Simulation summary

Formula	Symmetry	Functional	Result	experiment
TaHg6Te4F9	P3m1, #156	hybrid DFT (HSE06)	computed minimum direct band gap 2.93 eV	-
Ac2CCl2	R-3m, #166	hybrid DFT (HSE06)	computed minimum direct band gap 1.04 eV	-
NaNbO3	R3c	hybrid DFT (HSE06)	computed minimum direct band gap 4.28 eV	NaNbO3 (Pbcm): smallest direct gap = 4.45 eV (295 K, spectroscopic ellipsometry)
wolframite-type ScNbO4	P2/c	hybrid DFT (HSE06)	computed minimum direct band gap 5.20 eV	band gap = 4.8 eV (monoclinic wolframite-type, powder, UV-vis diffuse reflectance)
NH4NO2	Imm2	HSE06+D3	computed minimum direct band gap 4.57 eV; ρ 1.24 g cm⁻³; ΔE vs. competing phases 406 meV per atom	NH4NO2 (solid): density = 1.69 g/cm³ (288 to 298 K)
OsNbSb	F-43m, #216	hybrid DFT (HSE06)	computed minimum direct band gap 2.25 eV	-
BeNaP	P4/nmm, #129	hybrid DFT (HSE06)	computed minimum direct band gap 2.29 eV; ρ 2.22 g cm⁻³; ΔE vs. competing phases 16 meV per atom	-
cesium fluoride	P63/mmc, #194	hybrid DFT (HSE06)	computed minimum direct band gap 7.46 eV	-
Li2NaBN2	I4/mmm, #139	hybrid DFT (HSE06)	computed minimum direct band gap 3.80 eV; ρ 2.01 g cm⁻³; ΔE vs. competing phases 9 meV per atom	-
PbYO2Cl	I4mm	hybrid DFT (HSE06)	computed minimum direct band gap 4.34 eV	-
SrBC3N3	R-3c, #167	hybrid DFT (HSE06)	computed minimum direct band gap 2.89 eV	-
Mg2BaS3	Cc, #9	hybrid DFT (HSE06)	computed minimum direct band gap 3.67 eV	-
Ca2NO6H3	P-62m, #189	hybrid DFT (HSE06)	computed minimum direct band gap 5.27 eV	-
GeTe3I2	P-3m1, #164	hybrid DFT (HSE06)	computed minimum direct band gap 1.26 eV	-
CuK2Sb	Cmcm, #63	hybrid DFT (HSE06)	computed minimum direct band gap 1.98 eV	-
MgAg2Na2Te3	P63mc, #186	DFT (PBE)	computed minimum direct band gap 0.47 eV	-
Cs2LiYF6	Fm-3m	hybrid DFT (HSE06)	computed minimum direct band gap 9.52 eV; ρ 4.52 g cm⁻³; ΔE vs. competing phases 46 meV per atom	-
MgCu2GeSe4	Pc, #7	hybrid DFT (HSE06)	computed minimum direct band gap 1.36 eV	-
Ca2GeSbBr5	P3m1, #156	r2SCAN+rVV10	computed minimum direct band gap 1.37 eV	-
Cs4TeS5	Pmn21, #31	hybrid DFT (HSE06)	computed minimum direct band gap 2.14 eV; computed fundamental gap including spin–orbit effects 2.09 eV	-
Nb4Na2O11	Cm, #8	DFT (r2SCAN)	computed minimum direct band gap 3.28 eV	Nb4Na2O11 (C2/c): band gap = 3.6 eV (powder)
GaTeBr	Pnnm, #58	hybrid DFT (HSE06)	computed minimum direct band gap 2.92 eV	-
PdBrF	P21, #4	hybrid DFT (HSE06)	computed minimum direct band gap 2.33 eV	-
Sn2ZnSrO6	R3, #146	hybrid DFT (HSE06)	computed minimum direct band gap 4.34 eV; ρ 5.47 g cm⁻³; ΔE vs. competing phases 31 meV per atom	-
PbSrS2	R-3m, #166	hybrid DFT (HSE06)	computed minimum direct band gap 2.46 eV; computed fundamental gap including spin–orbit effects 2.05 eV	-
bismuth triselenide	Cm, #8	hybrid DFT (HSE06)	computed minimum direct band gap 0.83 eV	Bi2Se3 (R-3m): band gap = 0.3 eV (298 K)
TlKCl2	P4/mmm, #123	hybrid DFT (HSE06)	computed minimum direct band gap 4.60 eV	-
CuAgI2	F-43m, #216	hybrid DFT (HSE06)	computed minimum direct band gap 2.47 eV	-
BaZnBe2O4	P-62c	hybrid DFT (HSE06)	computed minimum direct band gap 4.38 eV	-
AuI2Cl	C2/m, #12	hybrid DFT (HSE06)	computed minimum direct band gap 0.82 eV	-
CaZnSe2O6	P21/c, #14	hybrid DFT (HSE06)	computed minimum direct band gap 5.58 eV	-
RaAg2GeSe4	I222	hybrid DFT (HSE06)	computed minimum direct band gap 1.10 eV	-